According to HISS, Ba$_2$SrAlO [P4/mmm] has a near-Fermi-level density of states (DOS, window half-width ≈ 0.4 eV) of 0.495 states/eV per atom, a Hill-averaged shear modulus G$_H$ of 23.65 GPa, an isotropic Young's modulus in the Voigt–Reuss–Hill (VRH) scheme of 58.57 GPa, a C$_{11}$ of 60.60 GPa, a C$_{12}$ of 14.08 GPa and a C$_{13}$ of 30.65 GPa.
At the r²SCAN+D3(BJ) level, VRh$_3$ [Pm$\bar{3}$m] shows a ΔH$_f$ of -0.4 eV/atom.
According to r2SCAN, In$_4$SnTe$_5$ [I4/mmm] has a near-Fermi-level density of states (DOS, window half-width ≈ 0.2 eV) of 0.481 states/eV per atom.
At the HSE06 level, orthorhombic Ba2SiO4 [Pnma] shows a theoretical largest spacing between adjacent energy levels near the Fermi level of 6.419 eV and a theoretical energy of the lowest unoccupied state relative to the highest occupied state of 6.419 eV.
At the PBEsol level, a (010)-oriented Ba$_2$PtAuAl$_4$ surface [Amm2] (8.5 Å slab) shows a surface energy per unit area of 1.1 J m-2.
At the PBEsol level, the neutral In$_\text{Pd}$ defect in HfPd$_4$In$_3$ [I4/mmm] (relative to the pure elements, supercell of 32 atoms) shows a defect formation energy of 2.2 eV.
According to PBEsol, Cs$_2$AsF$_5$ [I4mm] has a mean atomic volume of 22 Å^3/atom.
At the r²SCAN+rVV10 level, ordered ZrIn$_{0.5}$Al$_{0.5}$ [P4/mmm] shows a near-Fermi-level density of states (DOS, window half-width ≈ 0.2 eV) of 0.653 states/eV per atom and a Fermi velocity averaged over the Fermi surface of 4.255 10⁵ m/s.
According to LDA, the (100) surface plane of CaMnNiP2 [I-4m2] (7.5 Å film) has a net magnetization of 0.2 Bohr magnetons per atom.
According to LDA, Au$_7$Ag$_5$ [C2/m] has a near-Fermi-level density of states (DOS, window half-width ≈ 0.4 eV) of 0.262 states/eV per atom.
At the PBEsol level, Cr$_3$MoFe$_2$ [Amm2] shows a net magnetization of 0.6 Bohr magnetons per atom.
At the r²SCAN+rVV10 level, the neutral C$_\text{i}$ defect in AgCu$_6$In [P$\bar{6}$m2] (supercell size: 24 atoms) shows a near-Fermi-level density of states (DOS, window half-width ≈ 0.4 eV) of 0.262 states/eV per atom.
According to HSE06, Sn2Te5 [C2/m] has a mean atomic volume of 37 Å^3/atom.
According to HSE06, LiCaCoH$_6$ [F$\bar{4}$3m] has a ΔH$_f$ of -0.5 eV/atom.
At the r²SCAN+SOC level, the Sn$_\text{As}$ defect in Zr$_5$Pb$_3$As [P6$_3$/mcm] (1 of 4 replaced) (remark: doubtful: it includes the strain energy of another functional's geometry) shows an energy of substitution of 1.9 eV.
At the HISS level, a (111)-oriented Ni$_6$In$_2$C surface [Fm$\bar{3}$m] (17.3 Å slab) shows a theoretical band gap of 0.0 eV.
According to PBEsol, La substituting for W in W [Im-3m] (12.5% La) has a near-Fermi-level density of states (DOS, window half-width ≈ 0.4 eV) of 0.606 states/eV per atom.
According to BEEF-vdW, the Al$_\text{Ru}$ defect in hcp ruthenium metal (1 of 36 replaced) has a near-Fermi-level density of states (DOS, window half-width ≈ 0.4 eV) of 0.916 states/eV per atom.
At the r²SCAN+SOC level, a (100)-oriented Sr$_3$BiS$_4$ surface [I4/mmm] (6.0 Å slab) (remark: doubtful: it includes the strain energy of another functional's geometry) shows a surface energy per unit area of 0.4 J m-2.
According to MACE-MPA-0 (machine-learned potential), Li$_2$O (lithia) [P4$_2$/mnm] has a mean atomic volume of 10 Å^3/atom. When Li2O (Fm-3m) is measured, the volume is 8.18 Å³/atom (diffraction).
According to r2SCAN, Mo substituting for Pt (site 3 of 3) in PtS [P42/m] (1 in 16) has a theoretical largest spacing between adjacent energy levels near the Fermi level of 0.296 eV and a theoretical energy of the lowest unoccupied state relative to the highest occupied state of 0.000 eV. Measurements on undoped PtS (P42/mmc) find an optical gap of 1.4 eV (at an unstated temperature, by diffuse reflectance).
At the PET-OMat-S (machine-learned potential) level, the neutral As$_\text{i}$ defect in In$_7$P$_3$As$_4$ [Imm2] (relative to the pure elements, supercell of 28 atoms) shows a defect formation energy of 2.3 eV.
At the PBEsol level, PdPtGe [P4/nmm] shows a near-Fermi-level density of states (DOS, window half-width ≈ 0.4 eV) of 0.183 states/eV per atom, a Hill-averaged shear modulus G$_H$ of 31.04 GPa, an isotropic Young's modulus in the Voigt–Reuss–Hill (VRH) scheme of 88.21 GPa, a C$_{11}$ of 232.6 GPa, a C$_{12}$ of 166.3 GPa and a C$_{13}$ of 138.4 GPa.
At the PBEsol level, the Li$_\text{Ag}$ defect in EuAg$_4$In$_8$ [C2/m] (1 of 8 replaced) shows a near-Fermi-level density of states (DOS, window half-width ≈ 0.4 eV) of 0.586 states/eV per atom, a spin polarization around the Fermi energy of 42.36 %, a net magnetic moment of the simulation cell (spin only) of 13.96 Bohr magnetons and a largest local spin magnetic moment μ$_{spin}$ of 6.886 Bohr magnetons.
At the r2SCAN level, the As$_\text{Sn}$ defect in ordered Sn$_{0.125}$Si$_{0.875}$ [I$\bar{4}$2m] (1 of 4 replaced) shows an energy of substitution of 0.1 eV.
At the EAM (force field) level, the (110) surface of AgCu5 [Amm2] (5.5 Å film) shows a surface energy per unit area of 1.3 J m-2.
At the PBEsol level, Pb2HgF6 [Immm] (remark: doubtful) shows an orientationally averaged effective hole mass (harmonic average) of 2.604 m_0.
At the HSE06 level, the neutral Zn$_\text{Sr}$ defect (7-fold site) in Sr$_3$Zn$_3$Al [P$\bar{1}$] (relative to the pure elements, supercell of 28 atoms) (remark: doubtful: it includes the strain energy of another functional's geometry) shows a defect formation energy of 0.7 eV.
According to SCAN+rVV10, a (11$\bar{2}$0)-oriented ordered Ga$_{0.4}$Al$_{0.6}$P$_{0.2}$As$_{0.8}$ surface [R3m] (4.0 Å slab) (remark: doubtful: it includes the strain energy of another functional's geometry) has a surface energy per unit area of 0.7 J m-2.
At the PBEsol level, the Ag$_\text{Rh}$ defect (site 2 of 3) in IrRh$_5$Pt$_4$ [P4/mmm] (10% Ag-doped) shows a near-Fermi-level density of states (DOS, window half-width ≈ 0.4 eV) of 1.377 states/eV per atom.
At the HSEsol level, a (010)-oriented LaRh$_2$Zn$_5$ surface [Immm] (3.7 Å slab) (remark: doubtful: it includes the strain energy of another functional's geometry) shows a surface energy per unit area of 1.2 J m-2.
According to PBEsol, the neutral v$_\text{Zr}$ defect in ZrRuIrAl [F$\bar{4}$3m] (supercell size: 32 atoms) has a theoretical energy of the lowest unoccupied state relative to the highest occupied state of 0.000 eV.